Simulation summary

formula & symmetry & system & method & remark & result & observed \\
\hline
ordered PbS0.5Se0.5 & #156 & - & DFT-PBE & - & lowest optical-branch frequency at the BZ center (negative for an imaginary mode) 39.67 cm⁻¹ & - \\
ZrPdPb2 & P4/nmm & - & PET-MAD-S 1.6 (machine-learned potential) & - & single-crystal elastic constant C44 22.80 GPa & - \\
iridium cobalt nickel silicide IrCoNiSi6 & #107 & biaxially strained by +3% in the (001) plane & DFT-r2SCAN & - & average DOS within approximately ±0.2 eV of the Fermi level 0.277 states/eV per atom & - \\
barium beryllium selenide BaBeSe2 & #156 & - & DFT-PBEsol & - & V/N 29 Å³ per atom & - \\
cesium lead tin chloride CsPbSnCl5 & #69 & - & DFT (LDA) & - & lowest optical-branch frequency at the BZ center (negative for an imaginary mode) 36.76 cm⁻¹ & - \\
zirconium titanium tin selenide ZrTiSnSe6 & - & atomically thin sheet, biaxial strain ε∥ = -1.2% & DFT-PBEsol & - & E_strained − E_unstrained 2.828 meV per atom; avg. in-plane σ2D (tension > 0) -0.974 N/m & - \\
wurtzite AlN & #186 & - & SevenNet-l3i5 (machine-learned potential) & - & K0 198 GPa & bulk modulus = 209.5 GPa (wurtzite, derived from measured elastic constants) \\
Mn2SbNbO7 & #46 & - & PBE+U & - & net spin moment 0.0 Bohr magnetons per atom & - \\
TiZr2SiO8 & #35 & - & rigid-ion Morse (force field) & - & V/N 11 Å³ per atom & - \\
cubic CaTiO3 & Pm-3m & at 3 GPa & LAK & - & me* 0.62 m0 & - \\
Co2Ni2PtSi3 & Pm & on the lattice of Co2Ni2GeSi3 & DFT-PBE & - & average nearest-neighbour interatomic distance 2.295 angstrom; average Pt-site bond length (8 nearest neighbors) 2.490 angstrom & - \\
niobium iron silicide Nb4FeSi & #124 & - & DFT-PBE & - & V/N 16 Å³ per atom & - \\
manganese cobalt nickel germanide MnCoNiGe & #216 & - & PET-OMat-S (machine-learned potential) & - & V/N 12 Å³ per atom & - \\
CoPdNi2 & Pmm2 & -1.2% biaxial strain in the (010) plane & PET-OMat-S (machine-learned potential) & - & V/N 12 Å³ per atom & - \\
Cs3RbBrICl2 & #123 & - & HSE06@PBE & - & calculated electronic band gap 5.2 eV & - \\
ordered Zr0.6Hf0.4O2 & #12 & in the Zr3Ti2O10 lattice & DFT-PBEsol & - & average nearest-neighbour interatomic distance 2.129 angstrom; average Hf-site bond length (7 nearest neighbors) 2.145 angstrom & - \\
Sc4Co7Ge6 & Im-3m & -0.8% uniaxial strain along [111] & DFT-r2SCAN & - & V/N 14 Å³ per atom & - \\
ordered Hf0.4Zr0.6Se2 & #12 & uniaxial strain ε = +0.75% along [010] & DFT-PBE & - & E_strained − E_unstrained 0.362 meV per atom; uniaxial stress (+ tensile, − compressive) 0.722 GPa & - \\
Ga2NP & #156 & uniaxial strain ε = -1.2% along [0001] & r2SCAN+SOC & - & calculated electronic band gap 0.0 eV & - \\
PtCu intermetallic & #123 & pressurized to 12 GPa & DFT-r2SCAN & - & average DOS within approximately ±0.2 eV of the Fermi level 0.767 states/eV per atom; ⟨vF⟩ 4.497 10⁵ m/s & - \\
Mg3Cd3Sb4 & P-42m & at 1.5 GPa & DFT-PBEsol & - & unit-cell edge length a 6.606 angstrom; unit cell dimension c 6.453 angstrom; mass per unit volume 5.290 g/cc; average nearest-neighbour interatomic distance 2.828 angstrom; shortest Sb–neighbor distance in the first coordination shell 2.812 angstrom; longest Sb–X distance (X = first-shell neighbor) 2.866 angstrom & - \\
LiMgPtSn intermetallic & #216 & - & WC & - & average DOS within approximately ±0.2 eV of the Fermi level 0.270 states/eV per atom; ⟨vF⟩ 9.743 10⁵ m/s & - \\
magnesium cadmium zinc oxide MgCdZn2O4 & #156 & biaxially strained by -0.75% in the (0001) plane & MACE-MPA-0 (machine-learned potential) & - & V/N 13 Å³ per atom & - \\
NaCu2CrF7 & C2/c & - & PBE+U & - & ΔHf -2.4 eV atom⁻¹ & - \\
B1 ZnO & - & biaxially strained by -2% in the (111) plane & DFT-PBE & - & static k value 26 & unstrained ZnO (P63mc): static permittivity = 8.84 \\
titanium tin sulfide TiSnS4 & - & atomically thin sheet, uniaxially strained by -1.5% along a shortest lattice vector & DFT-PBEsol & - & vacuum work function 6.3 eV & - \\
gallium aluminum oxide GaAlO3 & #155 & - & DFT-r2SCAN & - & calculated direct gap Eg,dir 5.058 eV & GaAlO3 (alloy, R-3c): band gap = 6.45 eV (film, XPS energy-loss onset) \\
SnSi9 & I-4 & - & DFT (LDA) & doubtful: it includes the strain energy of another functional's geometry & ΔHf 0.0 eV atom⁻¹ & - \\
scandium lead tantalum selenide ScPb2TaSe6 & #225 & - & DFT-PBEsol & - & lowest optical-branch frequency at the BZ center (negative for an imaginary mode) -124.9 cm⁻¹ & - \\
ordered Ge1.5Si0.5C & #156 & - & r2SCAN+rVV10 & - & V/N 15 Å³ per atom & - \\
GeSi2O6 & #5 & uniaxial strain ∥ [100]: +2.4%, transverse dimensions constant & DFT-PBEsol & - & average nearest-neighbour interatomic distance 1.639 angstrom; shortest O–neighbor distance in the first coordination shell 1.623 angstrom; longest O–X distance (X = first-shell neighbor) 1.746 angstrom & - \\
Mn2PtPd & Pmmm & - & MACE-MPA-0 (machine-learned potential) & not the ground state & V/N 15 Å³ per atom & - \\